Simulation summary

Nb2WSi6 (C222) / PBEsol (remark: without LO-TO splitting) / highest Γ-point phonon frequency 422 cm⁻¹
La4InAgS8 (F-43m) / PET-OMAD-S (machine-learned potential) / average volume per atom 27.6 Å³/atom
KNaGe2H6 (Pm) / PBEsol / static ε_r 11.1
Sc2Ag3 (I4/mmm) / HSE06 / bulk modulus 88 GPa
NaMgBN2 (I-4m2) / PBEsol / direction-averaged hole mass m_h (harmonic mean) 1.425 m_e / Hill shear modulus 16.29 GPa / VRH-averaged elastic modulus E 45.41 GPa / elastic constant C11 89.20 GPa / elastic constant C12 67.40 GPa
ZrTaTi2Si4 (Pm) / optPBE-vdW / N(E) within ~0.2 eV of E_F 0.482 states/eV per atom
In2AlGaTe2Se2 (P1) / PBEsol / enthalpy of formation -0.40 eV/atom
CdHg2TeSSe (P2_1) / PET-OMAD-S (machine-learned potential) / average volume per atom 29.1 Å³/atom
ZnAg2SiTe4 (I-42m) / r²SCAN / average volume per atom 30.0 Å³/atom
Mg2Pb2SnS5 (R3m) / optB86b-vdW / computed lowest direct bandgap 0.819 eV
Zn2STe (P3m1) / HSE06 / softest optical mode frequency at q = 0 (negative if unstable) 30.22 cm⁻¹
Hf2TiZr6Ag3 (Cmmm) / PET-MAD-S 1.6 (machine-learned potential) / average volume per atom 21.2 Å³/atom
Ba2Au2Sn (Immm) / MACE-MPA-0 (machine-learned potential) (remark: without LO-TO splitting) / highest Γ-point phonon frequency 86 cm⁻¹
CaCdSe2 (R-3m) / r²SCAN / enthalpy of formation -1.46 eV/atom
AlScO3 (P2_1/m) / PBEsol / bulk modulus 144 GPa; vs measured: AlScO3 (Pnma): bulk modulus 218 GPa (isothermal equation of state from diffraction to 5.2 GPa)
IrPd3 (Pm-3m) / HSE06 (remark: doubtful: it includes the strain energy of another functional's geometry) / enthalpy of formation 0.16 eV/atom